{"formula": "monoclinic Sn₂Ge₃Se₂Te₃", "sg": "Cm, #8", "xc": "SevenNet-0 (machine-learned potential)", "ΔH_f [eV/atom]": -0.24}
{"formula": "rhombohedral Bi₂Te₂Se", "sg": "R-3m, #166", "case": "two-dimensional crystal, 1L", "xc": "DFT-LDA", "remark": "doubtful: it includes the strain energy of another functional's geometry", "ΔH_f [eV/atom]": -0.21}
{"formula": "MnFe2Pt4Ni5", "sg": "P4mm", "xc": "PET-OMat-S (machine-learned potential)", "ΔH_f [eV/atom]": -0.18}
{"formula": "anatase titanium(IV) oxide", "sg": "I4₁/amd, #141", "xc": "BLYP", "remark": "doubtful: it includes the strain energy of another functional's geometry", "ΔH_f [eV/atom]": -3.19, "measured": "formation enthalpy -938.7 kJ/mol (298 K, NIST-JANAF thermochemical tables)"}
{"formula": "orthorhombic Rh₂Co₂NiPtAl₆", "sg": "Imm2, #44", "xc": "GGA-PBEsol", "ΔH_f [eV/atom]": -0.79}
{"formula": "Ni6CuIn3Au2", "sg": "Pmm2", "xc": "r²SCAN", "remark": "doubtful: it includes the strain energy of another functional's geometry", "ΔH_f [eV/atom]": 0.01}
{"formula": "rhombohedral Zr₂IrAuSn₂", "sg": "R3m, #160", "xc": "PET-MAD-S 1.6+D3(BJ) (machine-learned potential)", "ΔH_f [eV/atom]": -0.82}
{"formula": "cubic NiIn₂O₄", "sg": "Fd-3m, #227", "xc": "GGA-PBEsol", "ΔH_f [eV/atom]": -1.24}
{"formula": "orthorhombic GeSi₅", "sg": "Imm2, #44", "xc": "GGA-PBE", "remark": "doubtful: it includes the strain energy of another functional's geometry", "ΔH_f [eV/atom]": 0.02}
{"formula": "orthorhombic Cd₂MnS₃", "sg": "Imm2, #44", "xc": "GGA-PBEsol", "ΔH_f [eV/atom]": -0.56}
{"formula": "monoclinic SnSi₂", "sg": "C2/m, #12", "xc": "PET-OMAD-S (machine-learned potential)", "ΔH_f [eV/atom]": 0.10}
{"formula": "cubic Li₂AgPb", "sg": "F-43m, #216", "xc": "PET-MAD-S 1.6 (machine-learned potential)", "ΔH_f [eV/atom]": -0.31}
{"formula": "trigonal Sc₃InGa₂N₆", "sg": "P3m1, #156", "xc": "DFT-LDA", "ΔH_f [eV/atom]": -1.29}
{"formula": "triclinic Ba₂Sr₂Hf₃ZrO₁₂", "sg": "P-1, #2", "xc": "GGA-PBE", "ΔH_f [eV/atom]": -3.38}
{"formula": "cubic Si₄GeC₃", "sg": "P-43m, #215", "xc": "PET-MAD-S 1.6 (machine-learned potential)", "ΔH_f [eV/atom]": 0.16}
{"formula": "Janus PtSSe", "sg": "P3m1", "xc": "GGA-PBEsol", "remark": "doubtful: it includes the strain energy of another functional's geometry", "ΔH_f [eV/atom]": -0.41}
{"formula": "ZnHgSeTe", "sg": "R3m", "xc": "GGA-PBEsol", "ΔH_f [eV/atom]": -0.30}
{"formula": "Al2ScGaO6", "sg": "Cm", "xc": "SevenNet-l3i5 (machine-learned potential)", "ΔH_f [eV/atom]": -2.76}
{"formula": "Nb2O5", "sg": "Pmmn", "xc": "GGA-PBEsol", "ΔH_f [eV/atom]": -2.76, "measured": "Nb2O5 (phase not stated): formation enthalpy -1900 kJ/mol, or -2.813 eV/atom (298 K)"}
{"formula": "tetragonal LiGe", "sg": "I4₁/a, #88", "xc": "PET-OMAD-S (machine-learned potential)", "ΔH_f [eV/atom]": -0.30}
{"formula": "NiMn", "sg": "R-3m", "xc": "PET-OMat-S (machine-learned potential)", "ΔH_f [eV/atom]": 0.06}
{"formula": "trigonal MnCo₂", "sg": "P-3m1, #164", "xc": "MS2", "remark": "doubtful: it includes the strain energy of another functional's geometry", "ΔH_f [eV/atom]": 0.20}
{"formula": "MgCdZnO3", "sg": "Cmc21", "xc": "PBE+D3", "remark": "doubtful: it includes the strain energy of another functional's geometry", "ΔH_f [eV/atom]": -1.70}
{"formula": "monoclinic Bi₄S₃Te₃", "sg": "C2/m, #12", "xc": "DFT-LDA", "remark": "doubtful: it includes the strain energy of another functional's geometry", "ΔH_f [eV/atom]": -0.33}